First-principles data

| crystal | symmetry | system | method | remark | result | observed |
|---|---|---|---|---|---|---|
| aluminum tantalate | No. 141 | - | MACE-MPA-0 (machine-learned potential) | - | volume 11 Å³/atom | AlTaO4 (C2/m): volume 11.73 Å³/atom (diffraction) |
| ordered In0.5Al0.5As0.5Sb0.5 | No. 156 | - | DFT-LDA | - | volume 28 Å³/atom | - |
| VTaHfC3 | No. 156 | - | PET-OMat-S (machine-learned potential) | - | lowest optical phonon at the zone centre (negative if imaginary) 108.4 cm⁻¹ | - |
| ordered Na0.5Li0.5CrF4 | No. 71 | - | revPBE | - | largest spin moment on one atom 2.770 μB | - |
| ordered MoSe1.25Te0.75 | No. 6 | -1.5% biaxial strain in the (001) plane, other dimensions held | r2SCAN+D3(BJ)-ATM | - | calculated band gap 1.0 eV | - |
| TiVO4 | No. 65 | +0.5% uniaxial strain along [001] | DFT (PBEsol) | - | net moment 0.2 μB/atom | - |
| beta-NaS | P63/mmc | +1% biaxial strain in the (0001) plane | DFT (PBE) | - | calculated smallest direct gap 1.258 eV | - |
| cuprite cuprous oxide | - | - | GW (G0W0 from PBE) | - | calculated band gap 1.3 eV | band gap 2.06 eV (cuprite) |
| ordered Sn0.5Ge0.5Se | - | atomically thin sheet | DFT (PBE) | - | hole mass (harmonic mean over directions) 0.138 m_e | - |
| ordered Sn0.75Si0.75Ge0.5C | No. 8 | - | PET-OMAD-S (machine-learned potential) | - | energy of formation 0.4 eV/atom | - |
| ZrPtS2Se2 | No. 12 | +1% biaxial strain in the (100) plane | CHGNet 0.3.0+D3(BJ) (machine-learned potential) | - | energy relative to the unstrained cell 0.738 meV/atom; mean in-plane stress, positive in tension 0.444 GPa | - |
| Ca2H3NO6 | No. 189 | - | GW (G0W0 from PBE) | - | calculated band gap 6.3 eV | - |
| ordered AlSe0.5S0.5 | - | atomically thin sheet | r2SCAN+rVV10 | - | electron affinity 3.9 eV | - |
| Y3InC | Pm-3m | +1.2% biaxial strain in the (110) plane | DFT (PBEsol) | - | energy relative to the unstrained cell 3.595 meV/atom; mean in-plane stress, positive in tension 2.236 GPa | - |
| PdFe | No. 123 | - | BLYP | - | density of states within about 0.2 eV of the Fermi level 0.796 states/eV per atom; spin polarisation near the Fermi level -35.98 %; largest spin moment on one atom 2.865 μB | Fe0.5Pd0.5 (alloy, disordered fcc, Fm-3m): ordered moment 3 μB (for Fe, approximate, neutron diffraction) |
| RuTiCl6 | - | atomically thin sheet | DFT (PBEsol) | - | mean distance to the nearest neighbour 2.355 Å; height between the outermost atoms 2.806 Å; lattice constant a 5.686 Å; mean distance from the Ti site to its 6 nearest neighbours 2.360 Å | - |
| alpha-germanium nitride | - | +1.5% biaxial strain in the (11-20) plane | DFT (PBEsol) | - | volume 13 Å³/atom | - |
| ordered Cd0.5Hg0.5Te | No. 156 | +1.5% biaxial strain in the (0001) plane | DFT (PBEsol) | - | strain normal to the (0001) plane -1.155 % | - |
| BaAgAs | P63/mmc | -0.75% uniaxial strain along [0001] | DFT (PBE) | - | energy relative to the unstrained cell 0.326 meV/atom; uniaxial stress, positive in tension -0.416 GPa | - |
| Nb2NiSn2 | No. 64 | - | DFT (PBE) | - | lattice constant a 5.760 Å; lattice constant b 18.82 Å; lattice constant c 7.219 Å | - |
| AlBNSb | No. 8 | -1.5% uniaxial strain along [010] | r2SCAN meta-GGA | - | density of states within about 0.2 eV of the Fermi level 0.253 states/eV per atom; energy relative to the unstrained cell 2.325 meV/atom; uniaxial stress, positive in tension -2.577 GPa | - |
| SnBi2S6 | No. 146 | -1% biaxial strain in the (0001) plane | PBE+D3(BJ) | - | volume 25 Å³/atom | - |
| PtNi2 | P-3m1 | - | PET-OMat-S (machine-learned potential) | without LO-TO splitting | top optical phonon 269 cm-1 | - |
| AlB3N4 | Pmm2 | at 4.5 GPa | vdW-DF2 | - | mean electron mass 0.95 m_e | - |
| Hf2ZrNb2N5 | R-3m | - | DFT (PBE) | - | density of states within about 0.2 eV of the Fermi level 0.372 states/eV per atom | - |
| chalcopyrite magnesium silicon nitride | - | +1% uniaxial strain along [001] | DFT (PBEsol) | - | mean transverse strain -0.381 % | - |
| WSbS3 | No. 156 | - | DFT (PBE) | - | density of states within about 0.2 eV of the Fermi level 0.539 states/eV per atom | - |
| lithium thiogallate | No. 29 | - | DFT (PBE) | doubtful: it includes the strain energy of another functional's geometry | energy of formation -0.9 eV/atom | - |
| In4Al2P3Sb3 | No. 8 | +3.6% uniaxial strain along [100], other dimensions held | r2SCAN meta-GGA | - | mean distance to the nearest neighbour 2.601 Å; shortest distance from P to its first shell of neighbours 2.494 Å; longest distance from P to its first shell of neighbours 2.627 Å | - |
| T′-La2CuO4 | I4/mmm | +0.75% shear strain between [100] and [001] | DFT (PBEsol) | doubtful | density of states within about 0.2 eV of the Fermi level 0.132 states/eV per atom | - |
| KMg2Ga | F-43m | - | PET-MAD-S 1.6 (machine-learned potential) | - | volume 26 Å³/atom | - |
| Cu2AlSb | Pmn21 | +3% uniaxial strain along [001] | PET-OMat-S (machine-learned potential) | - | energy relative to the unstrained cell 4.154 meV/atom; uniaxial stress, positive in tension 2.413 GPa | - |